DFT results

## Au4Al3 (space group I4/mmm)
HISS results
average volume per atom: 16.3 Å3/atom

## 2H-AlN, (11-20)-plane biaxial strain: -1.6%
rMS-RPBEl results
average volume per atom: 10.4 Å3/atom
experimental value: unstrained AlN (P63mc): volume 10.43 Å³/atom (diffraction)

## HfS3Se5Sn3 (space group No. 156), uniaxial strain ∥ [11-20]: +1%
rVV10 results
average volume per atom: 25.6 Å3/atom

## AsBeHZn (space group No. 156)
SOGGA results
average volume per atom: 11.8 Å3/atom

## CNNbZr (space group No. 160)
rev-vdW-DF2 results
average volume per atom: 11.7 Å3/atom

## Ge2MoNi2Pd (space group No. 99), uniaxial strain ∥ [001]: -1.5%
PBEsol results
average volume per atom: 13.3 Å3/atom

## cubic Al3Ti
r²SCAN results
average volume per atom: 15.5 Å3/atom

## trigonal BaSi2 (space group No. 164), uniaxial strain ∥ [0001]: +2.4%
PET-OMat-S (machine-learned potential) results
average volume per atom: 26.1 Å3/atom
experimental value: unstrained BaSi2 (P-3m1): volume 25.20 Å³/atom (diffraction)

## Sc2Y (space group No. 166)
r²SCAN results
average volume per atom: 27.5 Å3/atom

## SSiTe (space group No. 14)
rVV10 results
average volume per atom: 29.3 Å3/atom

## PSc4Se3 (space group No. 221), (111)-plane biaxial strain: -2%
LDA results
average volume per atom: 18.4 Å3/atom

## Bi2P6Sn3 (space group No. 160)
r²SCAN results
average volume per atom: 22.6 Å3/atom

## Rb2NaInF6 (space group Fm-3m)
PET-MAD-S 1.6 (machine-learned potential) results
average volume per atom: 16.2 Å3/atom

## NbPd (space group No. 129)
LDA results
average volume per atom: 15.8 Å3/atom

## NbSi2W (space group No. 99)
AM05 results
average volume per atom: 14.5 Å3/atom

## Te4Zr (space group No. 124)
BEEF-vdW results
average volume per atom: 32.8 Å3/atom

## ScBiO3 (space group Cc), -1.5% biaxial strain in the (001) plane
PBE0 results
average volume per atom: 13.5 Å3/atom
experimental value: unstrained ScBiO3 (C2): volume 13.73 Å³/atom (diffraction)

## I3In2Na (space group No. 71)
r²SCAN results
average volume per atom: 39.8 Å3/atom

## TaVAsP (space group Imm2)
LDA results
average volume per atom: 14.7 Å3/atom

## TiPtAuLi (space group I-4m2)
AM05 results
average volume per atom: 14.8 Å3/atom

## Al2GaP3 (space group No. 119), at 2 GPa
LDA results
average volume per atom: 19.7 Å3/atom

## Ge2IrRu (space group No. 26)
r2SCAN+rVV10 results
average volume per atom: 14.7 Å3/atom

## Ta2V3 (space group No. 69)
r²SCAN results
average volume per atom: 15.3 Å3/atom

## SnMg3O4 (space group P-4m2)
HSEsol+SOC results
average volume per atom: 13.2 Å3/atom